Computed values

Ba2PtCu in R3m, -1.5% biaxial strain in the (0001) plane by optB88-vdW => mean atomic volume 36.0 Å3/atom
Ba5As3 in P6_3/mcm, (0001) biaxial strain, ε = +1.5% by MACE-MPA-0 (machine-learned potential) => mean atomic volume 38.7 Å3/atom
LiSc2OsO6 in P2_1/c by MACE-MPA-0 (machine-learned potential) => mean atomic volume 10.7 Å3/atom
Ta3Ti2W3 in Immm, uniaxial strain ε = +0.8% along [001] by HSE06 => mean atomic volume 16.9 Å3/atom
C15 ScNi2, P = 2.5 GPa by PBEsol => mean atomic volume 13.0 Å3/atom [observed: ScNi2 (Fd-3m) at ambient pressure: volume 13.72 Å³/atom (diffraction)]
Mo10CuRhAl4 in I-42m by SevenNet-0 (machine-learned potential) => mean atomic volume 15.2 Å3/atom
Pd8Sn3Pb in Pm, uniaxial strain ε = -1% along [100] by PET-OMat-S (machine-learned potential) => mean atomic volume 17.6 Å3/atom
Y3PdCd2 in P-3m1 by r2SCAN => mean atomic volume 24.4 Å3/atom
HfTiAg10 in I4/mmm, +0.5% uniaxial strain along [001] by MACE-MPA-0 (machine-learned potential) => mean atomic volume 18.2 Å3/atom
InGeP in P3m1, (0001) biaxial strain, ε = -1.5% by r2SCAN => mean atomic volume 24.2 Å3/atom
UCo5Si3 in P4/mmm, (001) biaxial strain, ε = +2.25% by MACE-MPA-0 (machine-learned potential) => mean atomic volume 13.0 Å3/atom
MoZr5N5 in C2/m by r2SCAN => mean atomic volume 12.8 Å3/atom
HfTa2Si2 in P4/mbm by LAK => mean atomic volume 16.6 Å3/atom
TiV2CrC4 in R3m by r2SCAN => mean atomic volume 9.1 Å3/atom
C4H4TlI3N2 in P-1, uniaxial strain ε = +1.5% along [010] by r2SCAN+D3(BJ) => mean atomic volume 20.9 Å3/atom
Cd3HgSeS3 in Imm2 by r2SCAN => mean atomic volume 26.5 Å3/atom
Pd2AuSn in P4/mmm by r2SCAN+SOC => mean atomic volume 16.9 Å3/atom
Pb2AlTaO6 in Fm-3m by HSE06 => mean atomic volume 12.0 Å3/atom
Hf2ZrSiO8 in P-42m by PBEsol => mean atomic volume 10.3 Å3/atom
51R-SiC, uniaxial strain ε = +3.6% along [0001] by Tersoff (force field) => mean atomic volume 10.4 Å3/atom [observed: unstrained SiC (51-layer polytype, R3m): volume 10.34 Å³/atom (diffraction)]
UPt2Ge2 in I4/mmm by PBEsol => mean atomic volume 17.7 Å3/atom
PbSnZnSe3 in I4mm, at 4 GPa by r2SCAN => mean atomic volume 24.2 Å3/atom
RbSbV2O6 in I-42m, P = 9 GPa by PBEsol (remark: doubtful) => mean atomic volume 10.7 Å3/atom
C10H10O4S2 in P-1, at 4 GPa by rVV10 => mean atomic volume 8.5 Å3/atom [observed: C10H10O4S2 (P-1) at ambient pressure: volume 10.29 Å³/atom (296 K, diffraction)]